r²SCAN+D3(BJ) run on niobium ditelluride (space group P63/mmc) finished: cell volume per atom = 26.5 Å3/atom [experiment: NbTe2 (C2/m): volume = 26.20 Å³/atom (diffraction)]
MACE-MPA-0 (machine-learned potential) run on ScZrGe4 (space group F-43m) finished: cell volume per atom = 19.0 Å3/atom
vdW-DF3-opt1 run on TaW5 (space group Cmmm), at 6 GPa finished: cell volume per atom = 15.7 Å3/atom
HSE06 run on Cs2MoBr5 (space group P4/mmm) (remark: not the ground state) finished: cell volume per atom = 41.1 Å3/atom
PBEsol run on Zr4AuGaN2 (space group P-6m2) finished: cell volume per atom = 15.9 Å3/atom
r²SCAN+D4 run on In3N2P (space group P3m1) finished: cell volume per atom = 18.4 Å3/atom
HSE12s+SOC run on ZnAl3 (space group C2/m) finished: cell volume per atom = 16.2 Å3/atom
OFR2 run on Sr2CAs2ClBr (space group Cm) finished: cell volume per atom = 28.7 Å3/atom